Simulation summary

Crystal	Symmetry	Case	Method	Remark	Result	measured
Ta3N5	Cmcm	+0.8% biaxial strain in the (001) plane	PET-OMat-S (machine-learned potential)	-	energy relative to the unstrained cell 2.456 meV/atom; mean in-plane stress, positive in tension 3.730 GPa	-
alpha-alane	-	-	r²SCAN	without LO-TO splitting	highest zone-center phonon 2060 cm-1	-
B20 manganese monogermanide	-	-	GGA-PBE	-	formation energy -0.1 eV/atom	-
hcp ruthenium metal	P63/mmc	at 12 GPa	WC	-	volume 13 Å³/atom	Ru (P63/mmc) at ambient pressure: volume 13.57 Å³/atom (diffraction)